Simulation summary

compound  symmetry  case  measured  functional  remark  result
YSc2ZrSb2  I4mm  -  -  r2SCAN-L  -  density of states within about 0.4 eV of the Fermi energy 1.036 states/eV per atom
D88 pentatitanium trisilicide  -  Cd_Si, site fraction 1/12  -  TM  -  density of states within about 0.4 eV of the Fermi energy 0.724 states/eV per atom
Be3ZnS3Se  R3m  Sb_Se, site fraction 1/4  -  DFT (PBEsol)  doubtful: the moment doesn't fit the electron count, so bands are partly filled on this k-mesh  total spin magnetic moment of the cell 0.556 Bohr magnetons; largest atomic spin magnetic moment 0.124 Bohr magnetons
FePdNi6  P-6m2  Co_Ni (site 1 of 2), site fraction 1/18  -  SevenNet-l3i5 (machine-learned potential)  -  ΔE_sub 0.10 eV
HgGeTe  P3m1  Ga_Hg, with 25% gallium  -  r2SCAN meta-GGA  -  density of states within about 0.4 eV of the Fermi energy 0.320 states/eV per atom
LaPd4In2  I4/mmm  (101) surface, 13.1 Å film  -  r2SCAN meta-GGA  -  calculated energy band gap 0.00 eV
CoPt  P4/nmm  -  CoPt (P4/mmm): band gap 0 eV (metallic, no gap)  DFT (PBEsol)  -  calculated energy band gap 0.00 eV
Mg4ScZn5  P4/mmm  -  -  DFT (PBEsol)  -  formation enthalpy -0.14 eV/atom
MgSn2As2  -  (11-20) film, about 8 Å thick (on the ordered crystal's own axes), with Zn for the outermost Sn  -  HSE06 hybrid DFT  -  calculated energy band gap 0.39 eV
IrCoNi4Al6  Fmm2  Zn_Al (next to 6 Al, 2 Co, 2 Ir and 4 Ni), site fraction 1/12  -  DFT (PBEsol)  doubtful: it relaxed to a cell whose proportions differ from the given one's by over 8%  density of states within about 0.4 eV of the Fermi energy 0.483 states/eV per atom
BaSr2Mn2Si4O14  C2  neutral V_Si (site 2 of 2), supercell of 46 atoms  -  DFT (PBEsol)  -  total spin magnetic moment of the cell 12 Bohr magnetons; largest atomic spin magnetic moment 3.226 Bohr magnetons
MoMnFeAl  F-43m  -  -  r2SCAN meta-GGA  -  a-axis lattice constant 5.816 Å
Ba2V2O7 (barium pyrovanadate)  C2/m  (1 1 0)-oriented surface, thickness t = 6.2 Å  -  r2SCAN+rVV10  -  E_vac − E_VBM 5.64 eV
Rh2AgSn4  R-3m  -  -  r2SCAN meta-GGA  -  a-axis lattice constant 4.277 Å; lattice parameter c 28.10 Å
HfZr5Au2N2  I4/mmm  -  -  DFT (PBEsol)  -  density of states within about 0.4 eV of the Fermi energy 0.670 states/eV per atom; G_VRH 81.36 GPa; VRH Young's modulus 211.4 GPa; largest normal-mode wavenumber at the simulation cell's Brillouin-zone center 594.8 cm⁻¹; ν (Hill average) 0.299; polycrystalline P-wave velocity 5.257 km/s
HfTi3C2As2  P3m1  W_Ti (site 1 of 3), site fraction 1/12  -  r2SCAN meta-GGA  -  a-axis lattice constant 3.279 Å; lattice parameter c 11.93 Å; mean dopant–neighbour distance over the 3 closest atoms 2.165 Å; atomic volume change ΔΩ/Ω_0 -0.318 %
MoTlOI4  C2  sheet, 2 layers  -  r2SCAN meta-GGA  not the ground state  magnetic moment per atom 0.14 μ_B/atom
ZrNiCuAl(11-20) surface  P-6m2  thickness t = 10.3 Å  -  HSE06 hybrid DFT  -  workfunction 4.32 eV
HfTa5W6  Immm  -  -  PET-OMat-S (machine-learned potential)  -  G_VRH 56.73 GPa; VRH Young's modulus 156.8 GPa; ν (Hill average) 0.382; polycrystalline P-wave velocity 4.114 km/s; isotropic aggregate V_S 1.801 km/s; elastic Debye temperature θ_D 234.1 K
Mg2Y2Rh4Sn3Si  Cm  -  -  PET-OMat-S (machine-learned potential)  -  average volume per atom 19.5 Å3/atom
K2B2Se7  P-1  neutral Se_i, 44-atom simulation cell, with respect to the elemental phases  -  r2SCAN+D3(BJ)  doubtful: it includes the strain energy of another functional's geometry  defect formation energy 0.92 eV
InAl2Se3  C2/m  -  -  HSE06+D3  -  ρ 4.128 g/cm³; mean nearest-neighbour distance 2.463 Å; a-axis lattice constant 17.77 Å; cell length b 3.797 Å; lattice parameter c 10.05 Å; angle between the a and c axes of the conventional cell 105.7 deg
MgH2OCl2  Pnma  Se_Cl (4-fold site), with 12.5% selenium  -  r2SCAN meta-GGA  doubtful: the moment doesn't fit the electron count, so bands are partly filled on this k-mesh  total spin magnetic moment of the cell 0.668 Bohr magnetons; largest atomic spin magnetic moment 0.378 Bohr magnetons
ordered In0.25Ga0.75As  P3m1  -  -  r2SCAN meta-GGA  -  a-axis lattice constant 4.071 Å; lattice parameter c 13.46 Å
Nb6Ru7(10-11) surface  R-3m  thickness t = 13.1 Å  -  r2SCAN+SOC  doubtful: it includes the strain energy of another functional's geometry  surface energy 2.56 J/m2
Zr3Ti2Ag  P4/mmm  -  -  PET-OMat-S (machine-learned potential)  -  formation enthalpy -0.03 eV/atom
ordered GaSe0.375S0.625  Cm  -  -  rev-vdW-DF2  -  ρ 4.304 g/cm³; mean nearest-neighbour distance 2.377 Å; a-axis lattice constant 32.17 Å; cell length b 3.673 Å; lattice parameter c 6.353 Å; angle between the a and c axes of the conventional cell 101.0 deg
Ti3Cu2  I4/mmm  -  -  r2SCAN meta-GGA  -  density of states within about 0.2 eV of the Fermi energy 1.034 states/eV per atom
ZrPd5As  P4/mmm  neutral Zr interstitial, 28-atom cell, from the pure elements  -  MACE-MPA-0 (machine-learned potential)  -  defect formation energy 0.95 eV
BaSr2Te2S  C2/c  -  -  DFT (PBEsol)  -  K_0 38 GPa
tetragonal SrTiO3  I4/mcm  Rh substituting for Ti, 1 in 8  SrTiO3 (perovskite, I4/mcm): band gap 3.25 eV (single crystal, 8 K, time-gated photoluminescence)  HSE06 hybrid DFT  -  calculated widest gap in the density of states around E_F 1.425 eV; calculated E_gap (HOMO-LUMO) 1.362 eV; largest atomic spin magnetic moment 0.669 Bohr magnetons
TiNi4  I4/m  -  -  r2SCAN meta-GGA  -  average volume per atom 11.3 Å3/atom